GeO2 (P6_3/mmc) by LDA => cell volume per atom 19.9 Å³ per atom [experiment: GeO2 (P42/mnm): volume 9.26 Å³/atom (diffraction)]
MnP-type CrP (Pnma) by PBEsol => lattice parameter a 5.280 angstrom, lattice constant b 3.018 angstrom, c 5.890 angstrom, calculated density 5.872 g/cm³, mean nearest-neighbour (NN) spacing 2.283 angstrom, shortest interatomic distance 2.283 angstrom [experiment: a = 5.36, b = 3.11, c = 6.02 Å (on the paper's own axes), density 5.49 g/cm³ (theoretical density)]
ScAuGe (10-10) surface (P6_3mc), 11.2 Å film by r²SCAN => workfunction 4.86 eV
CdPbSeTe (11-20) surface (P3m1), 9.2 Å film by optB88-vdW => IP 5.01 eV